* germanium telluride (P63mc): r2SCAN+rVV10 mean atomic volume 33.7 Å^3/atom [observed: GeTe (Fm-3m): volume = 27.27 Å³/atom (diffraction)]
* KYHf3CN4 (P63mc), (21-30) surface: DFT-r2SCAN surface formation energy 2.16 J m⁻²